Calculated properties

- GeSi7 (Pm), Sn substituting for Ge, 1 in 4: DFT (r2SCAN) calculated largest gap near EF 0.453 eV, calculated HOMO-LUMO gap 0.453 eV
- Si7 Sn1 (P4̄m2): SCAN calculated largest gap near EF 0.491 eV, calculated HOMO-LUMO gap 0.491 eV
- Nb1 O5 V1 (Cm), neutral Nb antisite on the vanadium site, 28-atom simulation cell: r2SCAN+rVV10 calculated largest gap near EF 2.070 eV, calculated HOMO-LUMO gap 2.070 eV
- Ge1 O8 Si1 Sn2 (C2/m), neutral Ge antisite on the Sn site, 36-atom simulation cell: DFT (PBEsol) calculated largest gap near EF 1.242 eV, calculated HOMO-LUMO gap 1.242 eV
- Ge1 Se4 Sn1, In replacing Ge in a sheet, 25% In-doped: HSEsol (remark: doubtful: the k-mesh, or the interpolation on it, may be too coarse) calculated largest gap near EF 0.598 eV, calculated HOMO-LUMO gap 0.183 eV, total spin magnetic moment of the cell 1 Bohr magnetons, highest spin moment of any atom 0.070 Bohr magnetons
- Mo1 S2 Se2 W1 (P3m1), Te replacing S (next to 3 Mo), on 1 of 8 sublattice sites: DFT (r2SCAN) calculated largest gap near EF 0.843 eV, calculated HOMO-LUMO gap 0.843 eV [lab value: Mo1 S2 Se2 W1 (alloy, P63/mmc): optical gap = 1.74 eV (nanostructure, UV-Vis absorbance)]
- hexagonal La2O3 (P-3m1), Zr substituting for La, 1 in 12: DFT (PBE) calculated largest gap near EF 3.654 eV, calculated HOMO-LUMO gap 0.000 eV [lab value: undoped La2O3 (P-3m1): band gap = 5.5 eV]
- Al1 In2 N5 Sc2 (Imm2): DFT (PBE) calculated largest gap near EF 1.476 eV, calculated HOMO-LUMO gap 1.476 eV
- Ge2 Te5 Y2 (P3̄m1): DFT (LDA) calculated largest gap near EF 0.919 eV, calculated HOMO-LUMO gap 0.919 eV
- As1 Ca2 Cl1 (P3m1), S replacing Cl, on 1 of 9 sublattice sites: LAK calculated largest gap near EF 2.119 eV, calculated HOMO-LUMO gap 0.000 eV
- rhombohedral GeTe, at a (0001) biaxial strain of -1.5%: DFT (LDA) calculated largest gap near EF 0.288 eV, calculated HOMO-LUMO gap 0.288 eV [lab value: unstrained GeTe (distorted rock salt, R3m): band gap = 0.6 eV]
- MnAlO3 (P-1), N substituting for O (site 2 of 3), 1 in 18: r2SCAN+rVV10 calculated largest gap near EF 1.042 eV, calculated HOMO-LUMO gap 1.042 eV
- S1 Sb6 Se4 Te4 (Cm), neutral interstitial S, 30-atom simulation cell: HSE06@PBE calculated largest gap near EF 0.561 eV, calculated HOMO-LUMO gap 0.561 eV
- Al8 S1 Se7 (P3m1): PBE+D3 calculated largest gap near EF 1.165 eV, calculated HOMO-LUMO gap 1.165 eV
- Mo1 S2 Se6 W3 (P3m1), neutral Se vacancy (site 6 of 6), 36-atom simulation cell: HSE06@PBE calculated largest gap near EF 0.871 eV, calculated HOMO-LUMO gap 0.871 eV
- MgCdZn4O6 (P3m1): r2SCAN0 calculated largest gap near EF 2.956 eV, calculated HOMO-LUMO gap 2.956 eV